formula	space group	experiment	method	volume [Å^3/atom]
BaHSCl	No. 12	-	vdW-DF-cx	27.1
K2NaCl3	Cmmm	-	r2SCAN	28.6
Mg3PdZn3Al2 intermetallic	No. 189	-	r2SCAN	16.7
thorium monotelluride (ThTe)	No. 109	ThTe (Pm-3m): volume = 28.27 Å³/atom (diffraction)	r2SCAN	32.2
rock-salt PaP	-	-	r2SCAN	22.1
La3Sb	Pm-3m	-	r2SCAN	31.4
ZrCu2Hg	Fm-3m	-	r2SCAN+rVV10	15.8
RhOF	Pmn21	-	r2SCAN	11.1
Na3H3Se2S	No. 156	-	r2SCAN	18.5
ScCr2Ga intermetallic	No. 225	-	r2SCAN+rVV10	16.1
LaAgCd intermetallic	No. 189	-	r2SCAN	25.7
barium rhodium phosphide (BaRh6P4)	No. 187	-	r2SCAN	14.8
cobalt phosphosulfide (CoPS)	No. 31	-	r2SCAN	13.4
Tl2PtTiS4	I4/mcm	-	PBE	24.8
cesium palladium fluoride (Cs3PdF5)	No. 62	-	r2SCAN+rVV10	23.9
potassium strontium gold antimonide (KSrAu2Sb2)	No. 187	-	r2SCAN+rVV10	29.6